First-principles data

N12 predicts that C16H8F6O6S2 (P-1) (remark: doubtful) has an orientationally averaged effective hole mass (harmonic average) of 3.771 m0. GLLB-SC predicts that Al6Se5S (P3m1) (+1.5% biaxial strain in the (0001) plane) has an orientationally averaged effective hole mass (harmonic average) of 0.679 m0. DFT (r2SCAN) gives TaLaN2O (P21/c) (remark: doubtful) an orientationally averaged effective hole mass (harmonic average) of 2.790 m0. DFT (r2SCAN) gives Mg2BeSe2Te (P3m1) an orientationally averaged effective hole mass (harmonic average) of 0.417 m0, a VRH shear modulus G of 22.07 GPa, a VRH Young's modulus of 58.11 GPa, an elastic tensor component C11 of 87.42 GPa and an elastic tensor component C12 of 35.81 GPa. SOGGA11 gives C4H5N3Se (P-1) an orientationally averaged effective hole mass (harmonic average) of 4.516 m0. mBJ predicts that Sc2InGaO6 (R3) (+1.5% uniaxial strain along [11-20], other dimensions held) (remark: doubtful) has an orientationally averaged effective hole mass (harmonic average) of 2.534 m0. DFT-PBEsol predicts that 4H-GeC (-3% uniaxial strain along [0001]) has an orientationally averaged effective hole mass (harmonic average) of 0.391 m0, an elastic strain energy of 15.82 meV per atom and a σ (uniaxial, tension positive) of -14.16 GPa. TASK predicts that C14H12N2Se4 (P-1) (at 2 GPa) has an orientationally averaged effective hole mass (harmonic average) of 2.904 m0. DFT (LDA) predicts that C24H16 (P21) (at 2 GPa) has an orientationally averaged effective hole mass (harmonic average) of 2.218 m0. DFT (r2SCAN) predicts that CsTlIn2Cl4 (P2/m) (remark: doubtful) has an orientationally averaged effective hole mass (harmonic average) of 1.480 m0. DFT (LDA) gives Zn2PbO3 (Immm) an orientationally averaged effective hole mass (harmonic average) of 0.744 m0, a VRH shear modulus G of 60.43 GPa, a VRH Young's modulus of 160.6 GPa, a ν (Hill average) of 0.329 and a longitudinal wave velocity of the polycrystalline aggregate of 5.173 km s⁻¹. vdW-DF gives Al3InBP5 (Cm) an orientationally averaged effective hole mass (harmonic average) of 0.348 m0. As measured, unstrained MoNiO4 (C2/m) has an ordered moment of 1.45 μB (for Ni, 1.5 K, neutron powder diffraction). hybrid DFT (HSE06) gives α-MoNiO4 (C2/m) (+0.8% biaxial strain in the (001) plane) an orientationally averaged effective hole mass (harmonic average) of 1.441 m0, a maximum local spin moment of 1.748 μB, an elastic strain energy of 0.936 meV per atom and an average in-plane stress (σxx + σyy)/2 (tensile > 0) of 1.519 GPa. DFT (r2SCAN) gives ZrTiO4 (Pmmm) (+1.2% uniaxial strain along [010]) an orientationally averaged effective hole mass (harmonic average) of 2.336 m0, an elastic strain energy of 1.878 meV per atom and a σ (uniaxial, tension positive) of 4.606 GPa. rVV10 gives C6H4N2Se (P21/c) (at 6 GPa) (remark: doubtful: two programs disagree under rVV10) an orientationally averaged effective hole mass (harmonic average) of 3.596 m0. r2SCAN+rVV10 predicts that ordered BeS0.5Te0.5 (I-42d) has an orientationally averaged effective hole mass (harmonic average) of 0.549 m0. DFT (r2SCAN) predicts that Al4InAs4Sb (I-4m2) has an orientationally averaged effective hole mass (harmonic average) of 0.223 m0. r2SCAN+rVV10+SOC gives NbRb3Se2Te2 (Fmm2) an orientationally averaged effective hole mass (harmonic average) of 1.019 m0. optB88-vdW gives MgCd2Te3 (C2) (+1.5% shear strain between [100] and [010]) an orientationally averaged effective hole mass (harmonic average) of 0.390 m0. DFT (r2SCAN) predicts that Ge2Sn3ZnO6 (P4mm) (at 2 GPa) has an orientationally averaged effective hole mass (harmonic average) of 1.221 m0. rVV10 predicts that C6H3I2NSe3 (P-1) (remark: doubtful: the gap is so narrow that the bands may be inverted) has an orientationally averaged effective hole mass (harmonic average) of 0.819 m0. DFT (r2SCAN) predicts that SnAlCuSe4 (Imma) (remark: doubtful) has an orientationally averaged effective hole mass (harmonic average) of 0.586 m0. SG4 predicts that Li2BaSiS3Se (P1) has an orientationally averaged effective hole mass (harmonic average) of 0.803 m0. DFT (r2SCAN) gives Sr2Nb2O7 (Cmc21) (-1.6% uniaxial strain along [001]) an orientationally averaged effective hole mass (harmonic average) of 2.574 m0, an elastic strain energy of 1.874 meV per atom and a σ (uniaxial, tension positive) of -2.538 GPa.